According to r2SCAN, Bi<sub>2</sub>CdPb<sub>2</sub> in I4/mmm (remark: doubtful: it relaxed to a cell whose proportions differ from the given one's by over 8%; without LO-TO splitting) has a highest-frequency Γ mode without LO–TO splitting of 97 1/cm.
According to PBEsol, Sb3Ga2N5 in I-4m2 (remark: without LO-TO splitting) has a highest-frequency Γ mode without LO–TO splitting of 640 1/cm.
At the LDA level, δ-TiH<sub>2</sub> (remark: doubtful: the cells may differ in a second way, such as a distortion that only some of them made, so their differences needn't come from the stated change; without LO-TO splitting) shows a highest-frequency Γ mode without LO–TO splitting of 1344 1/cm.
According to MACE-MPA-0 (machine-learned potential), FeMg<sub>2</sub>H<sub>6</sub> in Fm-3m (remark: without LO-TO splitting) has a highest-frequency Γ mode without LO–TO splitting of 1912 1/cm. Experiment gives it a highest zone-centre phonon of 1873 cm⁻¹ (Raman and inelastic neutron scattering).
At the PBEsol level, NpPt in Cmcm (+3% biaxial strain in the (001) plane, other dimensions held) (remark: without LO-TO splitting) shows a highest-frequency Γ mode without LO–TO splitting of 109 1/cm.
At the MACE-MPA-0 (machine-learned potential) level, ordered Cd<sub>0.75</sub>Mg<sub>0.25</sub>S<sub>0.5</sub>Se<sub>0.5</sub> in R-3m (remark: without LO-TO splitting) shows a highest-frequency Γ mode without LO–TO splitting of 271 1/cm.
At the rVV10 level, C<sub>22</sub>H<sub>15</sub>F<sub>2</sub>O<sub>6</sub>P in P1 (remark: without LO-TO splitting) shows a highest-frequency Γ mode without LO–TO splitting of 3149 1/cm.
According to MACE-MPA-0 (machine-learned potential), Fe3Ir8 in C2/m (remark: without LO-TO splitting) has a highest-frequency Γ mode without LO–TO splitting of 204 1/cm.
According to MACE-MPA-0 (machine-learned potential), Hf2ZrTaO8 in Pmm2 (remark: without LO-TO splitting) has a highest-frequency Γ mode without LO–TO splitting of 925 1/cm.
According to PET-OMat-S (machine-learned potential), W<sub>2</sub>MoGe in Ama2 (remark: without LO-TO splitting) has a highest-frequency Γ mode without LO–TO splitting of 283 1/cm.
At the rVV10 level, FeGe2C6P6 in P-31m (remark: without LO-TO splitting) shows a highest-frequency Γ mode without LO–TO splitting of 1234 1/cm.
At the HSE06 level, Ta6VCrMn8 in I4/mmm (remark: without LO-TO splitting) shows a highest-frequency Γ mode without LO–TO splitting of 350 1/cm.
At the PBEsol level, HgZn<sub>2</sub>S<sub>2</sub>Te in Cm (remark: without LO-TO splitting) shows a highest-frequency Γ mode without LO–TO splitting of 315 1/cm.
At the PET-OMat-S (machine-learned potential) level, Ti<sub>6</sub>Si<sub>2</sub>BC in C2/m (remark: without LO-TO splitting) shows a highest-frequency Γ mode without LO–TO splitting of 617 1/cm.
According to PET-OMat-S (machine-learned potential), Mo4GeC2P in P-6m2 (remark: without LO-TO splitting) has a highest-frequency Γ mode without LO–TO splitting of 566 1/cm.
At the PET-OMat-S (machine-learned potential) level, CoSn8 in P-62m (remark: without LO-TO splitting) shows a highest-frequency Γ mode without LO–TO splitting of 181 1/cm.
At the SevenNet-l3i5 (machine-learned potential) level, Ni<sub>4</sub>PtCo<sub>2</sub> in Imm2 (remark: without LO-TO splitting) shows a highest-frequency Γ mode without LO–TO splitting of 300 1/cm.
At the SevenNet-0 (machine-learned potential) level, Ta3V7FeAl in P3m1 (remark: without LO-TO splitting) shows a highest-frequency Γ mode without LO–TO splitting of 243 1/cm.
According to SevenNet-0+D3(BJ) (machine-learned potential), SPF<sub>3</sub> in Pnma (remark: doubtful: it relaxed to a cell whose proportions differ from the given one's by over 8%; without LO-TO splitting) has a highest-frequency Γ mode without LO–TO splitting of 777 1/cm.
At the MACE-MPA-0 (machine-learned potential) level, Sc<sub>2</sub>SiO<sub>5</sub> in Pnma (remark: without LO-TO splitting) shows a highest-frequency Γ mode without LO–TO splitting of 983 1/cm.
According to PBEsol, WTiRb<sub>2</sub>N<sub>4</sub> in I-4 (remark: without LO-TO splitting) has a highest-frequency Γ mode without LO–TO splitting of 1048 1/cm.
According to PBEsol, Ti<sub>2</sub>PbBaO<sub>6</sub> in Amm2 (remark: without LO-TO splitting) has a highest-frequency Γ mode without LO–TO splitting of 682 1/cm.
At the rev-vdW-DF2+U level, GeTiO<sub>3</sub> in Pm-3m (remark: without LO-TO splitting) shows a highest-frequency Γ mode without LO–TO splitting of 622 1/cm.
According to PET-OMat-S (machine-learned potential), InCuAuZr in F-43m (remark: without LO-TO splitting) has a highest-frequency Γ mode without LO–TO splitting of 150 1/cm.